DFT results

Formula  Symmetry  System  Method  Remark  Atomic volume [Å³/atom]  measured
TiS  P-6m2  -  MACE-MPA-0 (machine-learned potential)  -  15.0  TiS (R-3m): volume 14.86 Å³/atom (diffraction)
rutile-type silica  -  -3% uniaxial strain along [100]  mBEEF  -  7.6  unstrained SiO2 (P42/mnm): volume 7.75 Å³/atom (diffraction)
Zr$_{4}$Sc$_{2}$C$_{3}$ (zirconium scandium carbide)  No. 12  -  PET-OMat-S (machine-learned potential)  -  17.4  -
BGa4P4Sb  R3m  -  LDA  -  19.4  -
CdHgSnGeAs4  I-4  -  r²SCAN  -  26.9  -
intermetallic CaCu$_{2}$Sn$_{2}$  No. 12  -  r²SCAN  -  21.1  -
Pt2CuB  P-3m1  -  r²SCAN  -  13.1  -
SrAgO2  C2/m  -1.2% uniaxial strain along [001]  r²SCAN  -  15.3  -
NaAgAl2S4  I-4  -2% biaxial strain in the (001) plane  N12  -  21.2  -
ordered Rb$_{0.5}$K$_{0.5}$ZnSb  No. 164  -  revTPSS  -  31.6  -
RePd8  I4/mmm  -  MACE-MPA-0 (machine-learned potential)  -  15.2  -
BaAuIn2Ge  I4mm  -  HSE  -  26.0  -
NaLi$_{2}$As (sodium lithium arsenide)  No. 160  -  PET-OMat-S (machine-learned potential)  -  21.3  -
Y$_{3}$AlN$_{4}$ (yttrium aluminum nitride)  No. 160  -  r²SCAN  -  16.3  -
CaMg$_{3}$Se$_{4}$ (calcium magnesium selenide)  No. 8  at 3 GPa  GGA-PBEsol  -  24.5  -
SbNO  No. 9  -  HSE  -  20.8  -
intermetallic Ti$_{4}$Ag  No. 139  -  rMS-RPBEl  -  17.3  -
intermetallic Ti$_{2}$Rh  No. 139  -1.2% biaxial strain in the (001) plane  LAK  -  15.7  -
PtGeSi  Imm2  -  PET-OMat-S (machine-learned potential)  -  16.7  -
Zn2SnSiAs4  I-42m  -0.8% biaxial strain in the (001) plane  HISS  -  22.8  -
V$_{3}$Ti$_{3}$C$_{2}$N$_{4}$  No. 156  -  N12  -  8.9  -
ordered GaMo$_{0.5}$W$_{0.5}$O$_{4}$F  No. 115  +0.8% uniaxial strain along [100]  PET-OMat-S+D3(BJ) (machine-learned potential)  -  13.5  -
C49 hafnium digermanide  -  -  optB88-vdW  -  18.6  volume 18.03 Å³/atom (diffraction)
Ga$_{3}$In$_{2}$BSb$_{6}$  No. 25  -  r²SCAN  -  28.9  -
TiNb$_{4}$CN$_{4}$  No. 187  -  r²SCAN-L  -  10.8  -
intermetallic ScMo$_{5}$  No. 123  -  r²SCAN  -  16.4  -
CdSe  P3121  -  HSE  doubtful  25.7  CdSe (P63mc): volume 28.05 Å³/atom (diffraction)
La4SnSe3  I4/mmm  -  GGA-PBEsol  -  29.0  -
Ge4SSe3  R-3m  -  GGA-PBEsol  -  20.9  -
intermetallic AgNi$_{2}$Ga  No. 123  -  r²SCAN+rVV10  -  12.6  -
BeZn$_{2}$Te$_{3}$ (beryllium zinc telluride)  No. 156  -  r²SCAN  -  26.6  -
Co$_{2}$HfSi$_{2}$ (cobalt hafnium silicide)  No. 139  +1.5% biaxial strain in the (100) plane  r²SCAN  -  13.3  -